{"formula": "tetragonal Cs₂HgI₂F₂", "sg": "I4/mmm, #139", "case": "start: r²SCAN", "xc": "G0W0@r²SCAN", "least direct gap by G0W0 from r2SCAN [eV]": 4.36, "excess of the least direct gap over the band gap by G0W0 from r2SCAN [eV]": 0.46}
{"formula": "hexagonal ordered Sr₀.₅Ca₀.₅As", "sg": "P6̄2m, #189", "xc": "G0W0@r²SCAN", "least direct gap by G0W0 from r2SCAN [eV]": 1.88, "excess of the least direct gap over the band gap by G0W0 from r2SCAN [eV]": 0.84}
{"formula": "hexagonal GST-124", "case": "start: r²SCAN", "xc": "G0W0@r²SCAN", "least direct gap by G0W0 from r2SCAN [eV]": 0.63, "excess of the least direct gap over the band gap by G0W0 from r2SCAN [eV]": 0.07}
{"formula": "cubic Ca₆ZrO₈", "sg": "Fm3̄m, #225", "case": "start: r²SCAN", "xc": "G0W0@r²SCAN", "least direct gap by G0W0 from r2SCAN [eV]": 6.76, "excess of the least direct gap over the band gap by G0W0 from r2SCAN [eV]": 0.00}
{"formula": "orthorhombic barium zinc fluoride", "sg": "Cmc2₁, #36", "xc": "G0W0@r²SCAN", "least direct gap by G0W0 from r2SCAN [eV]": 9.00, "excess of the least direct gap over the band gap by G0W0 from r2SCAN [eV]": 0.06}
{"formula": "monoclinic RhBO₃", "sg": "C2/c, #15", "xc": "G0W0@r²SCAN", "least direct gap by G0W0 from r2SCAN [eV]": 2.57, "excess of the least direct gap over the band gap by G0W0 from r2SCAN [eV]": 0.04}
{"formula": "trirutile magnesium ditantalate", "experiment": "optical gap 4.28 eV (at an unstated temperature, from the absorption edge in transmission, on a single crystal)", "xc": "G0W0@r²SCAN", "least direct gap by G0W0 from r2SCAN [eV]": 4.84, "excess of the least direct gap over the band gap by G0W0 from r2SCAN [eV]": 0.05}
{"formula": "tetragonal Na₂BaSnS₄", "sg": "I4̄2d, #122", "experiment": "band gap 3.27 eV (tetragonal, single crystal)", "xc": "G0W0@r²SCAN", "least direct gap by G0W0 from r2SCAN [eV]": 3.61, "excess of the least direct gap over the band gap by G0W0 from r2SCAN [eV]": 0.00}
{"formula": "c-sodium tetrathiophosphate", "experiment": "Na3PS4 (P-421c): band gap 4.05 eV (powder, UV-vis diffuse reflectance)", "xc": "G0W0@r²SCAN", "least direct gap by G0W0 from r2SCAN [eV]": 4.38, "excess of the least direct gap over the band gap by G0W0 from r2SCAN [eV]": 0.00}
{"formula": "cubic RhPS", "sg": "P2₁3, #198", "xc": "G0W0@r²SCAN", "least direct gap by G0W0 from r2SCAN [eV]": 2.37, "excess of the least direct gap over the band gap by G0W0 from r2SCAN [eV]": 0.25}
{"formula": "CsSbO2", "sg": "C2/c", "xc": "G0W0@r²SCAN", "least direct gap by G0W0 from r2SCAN [eV]": 4.38, "excess of the least direct gap over the band gap by G0W0 from r2SCAN [eV]": 0.01}
{"formula": "monoclinic antimony(III) iodide", "sg": "Cc, #9", "case": "start: r²SCAN", "experiment": "SbI3 (R-3): band gap 2.3 eV", "xc": "G0W0@r²SCAN", "least direct gap by G0W0 from r2SCAN [eV]": 2.50, "excess of the least direct gap over the band gap by G0W0 from r2SCAN [eV]": 0.00}
{"formula": "monoclinic PmTaO₄", "sg": "P2₁/c, #14", "case": "start: r²SCAN", "xc": "G0W0@r²SCAN", "remark": "4f levels left out", "least direct gap by G0W0 from r2SCAN [eV]": 5.82, "excess of the least direct gap over the band gap by G0W0 from r2SCAN [eV]": 0.14}
{"formula": "In2AsSeI", "sg": "Pmn21", "case": "start: r²SCAN", "xc": "G0W0@r²SCAN", "least direct gap by G0W0 from r2SCAN [eV]": 1.74, "excess of the least direct gap over the band gap by G0W0 from r2SCAN [eV]": 0.00}
{"formula": "YTaO4", "sg": "Cmc21", "experiment": "YTaO4 (C2/c): band gap 5.0 eV (transmittance)", "xc": "G0W0@r²SCAN", "least direct gap by G0W0 from r2SCAN [eV]": 5.95, "excess of the least direct gap over the band gap by G0W0 from r2SCAN [eV]": 0.30}
{"formula": "monoclinic lithium tetrahydridoberyllate", "sg": "Pc, #7", "case": "start: r²SCAN", "xc": "G0W0@r²SCAN", "least direct gap by G0W0 from r2SCAN [eV]": 7.34, "excess of the least direct gap over the band gap by G0W0 from r2SCAN [eV]": 0.04}
{"formula": "(NF3)(BrF5)", "sg": "Cm", "case": "start: r²SCAN", "xc": "G0W0@r²SCAN", "least direct gap by G0W0 from r2SCAN [eV]": 8.82, "excess of the least direct gap over the band gap by G0W0 from r2SCAN [eV]": 0.00}
{"formula": "wurtzite beryllium monosulfide", "xc": "G0W0@r²SCAN", "least direct gap by G0W0 from r2SCAN [eV]": 6.99, "excess of the least direct gap over the band gap by G0W0 from r2SCAN [eV]": 1.58}
{"formula": "orthorhombic NaGe₂N₃", "sg": "Cmc2₁, #36", "xc": "G0W0@r²SCAN", "least direct gap by G0W0 from r2SCAN [eV]": 4.55, "excess of the least direct gap over the band gap by G0W0 from r2SCAN [eV]": 0.16}
{"formula": "hexagonal AlRhO₃", "sg": "P6₃/mmc, #194", "xc": "G0W0@r²SCAN", "least direct gap by G0W0 from r2SCAN [eV]": 3.55, "excess of the least direct gap over the band gap by G0W0 from r2SCAN [eV]": 0.00}
{"formula": "hexagonal ordered RbZnAs₀.₅P₀.₅", "sg": "P6̄m2, #187", "case": "start: r²SCAN", "xc": "G0W0@r²SCAN", "least direct gap by G0W0 from r2SCAN [eV]": 1.41, "excess of the least direct gap over the band gap by G0W0 from r2SCAN [eV]": 0.00}
{"formula": "tetragonal caesium tetrachlorogallate", "sg": "I4₁/a, #88", "case": "start: r²SCAN", "xc": "G0W0@r²SCAN", "least direct gap by G0W0 from r2SCAN [eV]": 8.06, "excess of the least direct gap over the band gap by G0W0 from r2SCAN [eV]": 0.04}
{"formula": "monoclinic calcium chlorite", "sg": "C2, #5", "xc": "G0W0@r²SCAN", "least direct gap by G0W0 from r2SCAN [eV]": 4.99, "excess of the least direct gap over the band gap by G0W0 from r2SCAN [eV]": 0.12}
{"formula": "lakargiite (calcium zirconium trioxide)", "xc": "G0W0@r²SCAN", "least direct gap by G0W0 from r2SCAN [eV]": 6.27, "excess of the least direct gap over the band gap by G0W0 from r2SCAN [eV]": 0.00}